Computed values

DFT-PBEsol run on tetragonal In1 Lu1 N1 Sc2 [P4/mmm] finished: elastic constant C33 = 239.3 GPa, elastic constant C44 = 79.83 GPa, Drude plasma energy (mean over directions) = 3.060 eV, Drude plasma energy (in the basal plane) = 3.037 eV, Drude plasma energy (along c) = 3.106 eV, resistivity times mean free path, ρλ (mean over directions) = 20.24 10⁻¹⁶ Ω m²
DFT-PBEsol run on rhombohedral Mo1 Ta4 [R-3m] finished: elastic constant C33 = 333.6 GPa, elastic constant C44 = 78.60 GPa, Drude plasma energy (mean over directions) = 6.516 eV, Drude plasma energy (in the basal plane) = 6.660 eV, Drude plasma energy (along c) = 6.217 eV, resistivity times mean free path, ρλ (mean over directions) = 6.223 10⁻¹⁶ Ω m²
DFT-PBEsol run on Ba2SrCd2 [P-3m1] finished: elastic constant C33 = 28.91 GPa, elastic constant C44 = 11.13 GPa, Drude plasma energy (mean over directions) = 2.911 eV, Drude plasma energy (in the basal plane) = 2.726 eV, Drude plasma energy (along c) = 3.250 eV, resistivity times mean free path, ρλ (mean over directions) = 20.11 10⁻¹⁶ Ω m²
DFT-PBEsol run on hexagonal Ag3 Cu2 La1 [P6/mmm] finished: elastic constant C33 = 144.5 GPa, elastic constant C44 = 32.61 GPa, Drude plasma energy (mean over directions) = 4.822 eV, Drude plasma energy (in the basal plane) = 3.677 eV, Drude plasma energy (along c) = 6.536 eV, resistivity times mean free path, ρλ (mean over directions) = 11.83 10⁻¹⁶ Ω m²
DFT-PBEsol run on rhombohedral Cs1 I2 Tl1 [R3m] finished: elastic constant C33 = 21.04 GPa, elastic constant C44 = 10.18 GPa, Poisson's ratio (Hill average) = 0.334, longitudinal speed of sound in a polycrystal = 1.978 km/s, transverse speed of sound in a polycrystal = 0.987 km/s, elastic Debye temperature = 91.08 K
DFT-PBEsol run on PdNiSn4 [R-3m] finished: elastic constant C33 = 129.7 GPa, elastic constant C44 = 32.51 GPa, Poisson's ratio (Hill average) = 0.361, longitudinal speed of sound in a polycrystal = 3.971 km/s, transverse speed of sound in a polycrystal = 1.852 km/s, elastic Debye temperature = 224.8 K
DFT-PBEsol run on tetragonal Ag1 Al1 O4 Si1 [I-4] finished: elastic constant C33 = 103.4 GPa, elastic constant C44 = 38.90 GPa, Poisson's ratio (Hill average) = 0.322, longitudinal speed of sound in a polycrystal = 5.513 km/s, transverse speed of sound in a polycrystal = 2.826 km/s, elastic Debye temperature = 397.9 K
DFT-PBEsol run on tetragonal ordered Ba0.5Ca0.5In0.25Ga0.75Al [I4mm] finished: elastic constant C33 = 44.60 GPa, elastic constant C44 = 24.04 GPa, Poisson's ratio (Hill average) = 0.232, longitudinal speed of sound in a polycrystal = 3.985 km/s, transverse speed of sound in a polycrystal = 2.355 km/s, elastic Debye temperature = 264.3 K
DFT-PBEsol run on tetragonal Ca1 Ge2 Ni1 Rh1 [I-4m2] finished: elastic constant C33 = 162.2 GPa, elastic constant C44 = 58.10 GPa, Poisson's ratio (Hill average) = 0.317, longitudinal speed of sound in a polycrystal = 4.888 km/s, transverse speed of sound in a polycrystal = 2.530 km/s, elastic Debye temperature = 329.3 K
DFT-PBEsol run on Ti4CP2N [P-3m1] finished: elastic constant C33 = 383.6 GPa, elastic constant C44 = 193.1 GPa, Poisson's ratio (Hill average) = 0.246, longitudinal speed of sound in a polycrystal = 8.795 km/s, transverse speed of sound in a polycrystal = 5.102 km/s, elastic Debye temperature = 735.5 K
DFT-PBEsol run on hexagonal ordered TiCuIn0.5Ga0.5 [P-6m2] finished: elastic constant C33 = 181.7 GPa, elastic constant C44 = 65.65 GPa, Drude plasma energy (mean over directions) = 4.052 eV, Drude plasma energy (in the basal plane) = 2.580 eV, Drude plasma energy (along c) = 5.995 eV, resistivity times mean free path, ρλ (mean over directions) = 9.943 10⁻¹⁶ Ω m²
hybrid DFT (HSE06) run on tetragonal Cl6 Ir1 Li1 Rb2 [I4/m] finished: elastic constant C33 = 31.77 GPa, elastic constant C44 = 15.14 GPa, Poisson's ratio (Hill average) = 0.313, longitudinal speed of sound in a polycrystal = 3.140 km/s, transverse speed of sound in a polycrystal = 1.637 km/s, elastic Debye temperature = 187.1 K
hybrid DFT (HSE06) run on tetragonal Ca1 N1 Ru1 [P42/mmc] finished: elastic constant C33 = 132.1 GPa, elastic constant C44 = 50.84 GPa, Poisson's ratio (Hill average) = 0.274, longitudinal speed of sound in a polycrystal = 6.389 km/s, transverse speed of sound in a polycrystal = 3.566 km/s, elastic Debye temperature = 473.6 K
DFT-PBEsol run on tetragonal Ir1 Si2 Ti2 [P4/mbm] finished: elastic constant C33 = 272.2 GPa, elastic constant C44 = 127.0 GPa, Poisson's ratio (Hill average) = 0.236, longitudinal speed of sound in a polycrystal = 6.746 km/s, transverse speed of sound in a polycrystal = 3.964 km/s, elastic Debye temperature = 538.0 K
DFT-PBEsol run on tetragonal Cu4 Ir1 Rh1 [P4/mmm] finished: elastic constant C33 = 217.2 GPa, elastic constant C44 = 122.9 GPa, Drude plasma energy (mean over directions) = 5.895 eV, Drude plasma energy (in the basal plane) = 6.759 eV, Drude plasma energy (along c) = 3.590 eV, resistivity times mean free path, ρλ (mean over directions) = 7.175 10⁻¹⁶ Ω m²
DFT-PBEsol run on rhombohedral Ba1 Rh1 Zn2 [R-3m] finished: elastic constant C33 = 86.78 GPa, elastic constant C44 = 9.73 GPa, Poisson's ratio (Hill average) = 0.379, longitudinal speed of sound in a polycrystal = 3.483 km/s, transverse speed of sound in a polycrystal = 1.538 km/s, elastic Debye temperature = 182.5 K
hybrid DFT (HSE06) run on hexagonal Ni3 W1 [P63/mmc] finished: elastic constant C33 = 487.8 GPa, elastic constant C44 = 82.96 GPa, Poisson's ratio (Hill average) = 0.318, longitudinal speed of sound in a polycrystal = 5.614 km/s, transverse speed of sound in a polycrystal = 2.901 km/s, elastic Debye temperature = 427.6 K
rVV10 run on trigonal Mo3 Se4 Te2 [P-3m1] finished: elastic constant C33 = 44.93 GPa, elastic constant C44 = 2.71 GPa, Poisson's ratio (Hill average) = 0.320
DFT (r2SCAN) run on t-HfO2, at a pressure of 7.5 GPa finished: elastic constant C33 = 401.3 GPa, elastic constant C44 = 45.95 GPa, Poisson's ratio (Hill average) = 0.325, longitudinal speed of sound in a polycrystal = 5.824 km/s, transverse speed of sound in a polycrystal = 2.964 km/s, elastic Debye temperature = 450.7 K [lab value: HfO2 (P21/c) at ambient pressure: Debye temperature = 484 K (polycrystal, from elastic constants, from sonic-resonance elastic moduli); HfO2 (phase not stated) at ambient pressure: Poisson's ratio = 0.2]
DFT-PBEsol run on delafossite AgAlO2 [R-3m] finished: elastic constant C33 = 498.5 GPa, elastic constant C44 = 19.81 GPa, Poisson's ratio (Hill average) = 0.335
DFT-PBEsol run on tetragonal ordered SrAgSi0.5Ge0.5 [P4mm] finished: elastic constant C33 = 63.49 GPa, elastic constant C44 = 28.31 GPa, Drude plasma energy (along c) = 1.978 eV, Poisson's ratio (Hill average) = 0.275, longitudinal speed of sound in a polycrystal = 3.861 km/s, transverse speed of sound in a polycrystal = 2.151 km/s
hybrid DFT (HSE06) run on CdCuOS [P4/nmm] (remark: doubtful: it relaxed to a cell whose proportions differ from the given one's by over 8%) finished: elastic constant C33 = 8.08 GPa, elastic constant C44 = 2.28 GPa, Poisson's ratio (Hill average) = 0.291
DFT-PBEsol run on tetragonal Al3 Nb1 Pd2 [P4/mmm] finished: elastic constant C33 = 184.2 GPa, elastic constant C44 = 102.2 GPa, Drude plasma energy (mean over directions) = 4.912 eV, Drude plasma energy (in the basal plane) = 4.736 eV, Drude plasma energy (along c) = 5.246 eV, resistivity times mean free path, ρλ (mean over directions) = 13.85 10⁻¹⁶ Ω m²
DFT (LDA) run on BiSbSSe2 [P3m1] finished: elastic constant C33 = 46.63 GPa, elastic constant C44 = 8.21 GPa, Poisson's ratio (Hill average) = 0.314